cubic boron nitride, +1% (001) biaxial strain | MACE-MPA-0 (machine-learned potential) | volume per atom: 6.1 Å^3/atom; vs lab value: unstrained BN (F-43m): volume 5.91 Å³/atom (diffraction)
GaInN2 (space group I-42d) | PET-OMAD-S (machine-learned potential) | volume per atom: 13.3 Å^3/atom